Crystal & Symmetry & Case & Method & Remark & Top optical phonon [cm-1] & experimental value \\
\hline
SnPtGe & F-43m & - & SOGGA & without LO-TO splitting & 164 & - \\
CaIr2As2 & I4/mmm & on the lattice of SrIr2As2 & DFT (r2SCAN) & without LO-TO splitting & 259 & - \\
GeSi3 & I-42d & +3% uniaxial strain along [100], other dimensions held & hybrid DFT (HSE06) & without LO-TO splitting & 492 & Si0.75Ge0.25 (diamond-type random alloy, Fd-3m): highest zone-centre phonon = 502 cm⁻¹ (film, 300 K, Raman scattering) \\
trigonal Sr₂MgTe₃ & No. 164 & - & PET-OMat-S (machine-learned potential) & without LO-TO splitting & 214 & - \\
tetragonal Cu₂InAlS₄ & No. 121 & -4.5% uniaxial strain along [001], other dimensions held & hybrid DFT (HSE06) & without LO-TO splitting & 475 & - \\
tetragonal TiRh₂Cu & No. 123 & - & hybrid DFT (HSE06) & without LO-TO splitting & 244 & - \\
tetragonal MgAg₂SnSe₄ & No. 111 & -1.5% uniaxial strain along [001] & DFT (PBEsol) & without LO-TO splitting & 278 & - \\
monoclinic Sr₂GeSe₄ & No. 11 & - & DFT (r2SCAN) & without LO-TO splitting & 296 & - \\